With r2SCAN+D3(BJ), we obtain for Li2BeZnSb2 (P-4m2) a computed lowest direct band-gap energy E_dir of 1.189 eV.
Calculations on marcasite FeS2 (Pnnm) (at 4 GPa) with B1WC yield a computed lowest direct band-gap energy E_dir of 2.812 eV.
Calculations on Sc2S2Se (Immm) with M06 yield a computed lowest direct band-gap energy E_dir of 3.231 eV.
With TASK, we obtain for BeZnTe2 (P-4m2) (-0.8% uniaxial strain along [110]) a computed lowest direct band-gap energy E_dir of 3.236 eV.
Calculations on Cs2Ac2SeS3 (Pm) (+0.8% uniaxial strain along [100]) with DD-RSH-CAM yield a computed lowest direct band-gap energy E_dir of 4.268 eV.
With LDA, we obtain for Zr2SnSSe5 (P3m1) a computed lowest direct band-gap energy E_dir of 0.875 eV.
Calculations on Sc2PbTiO6 (R3) (+3.6% biaxial strain in the (0001) plane) with DD-r2SCANH yield a computed lowest direct band-gap energy E_dir of 4.240 eV.
With HSE06, we obtain for Au3NbSe4 (P-43m) a computed lowest direct band-gap energy E_dir of 1.947 eV, a reciprocal of the direction-averaged inverse hole effective mass of 0.434 mₑ, a Hill shear modulus of 17.78 GPa, a VRH-averaged elastic modulus E of 45.09 GPa, an elastic constant C11 of 65.75 GPa and an elastic constant C12 of 15.72 GPa.
Calculations on ScVO4 (P2/c) (at 6 GPa) with PBEsol yield a computed lowest direct band-gap energy E_dir of 2.108 eV. Experiment gives ScVO4 (I41/amd) at ambient pressure an optical gap of 3.49 eV (77 K, lowest band of the luminescence excitation spectrum).
Calculations on Cd2HgZn3O6 (P3m1) with CAM-B3LYP yield a computed lowest direct band-gap energy E_dir of 3.326 eV.
With HSE12, we obtain for Cd2MgSeTe2 (P3m1) a computed lowest direct band-gap energy E_dir of 1.661 eV.
Calculations on wolframite-type InVO4 (P2/c) (+0.75% biaxial strain in the (100) plane) with HSE06 yield a computed lowest direct band-gap energy E_dir of 2.987 eV.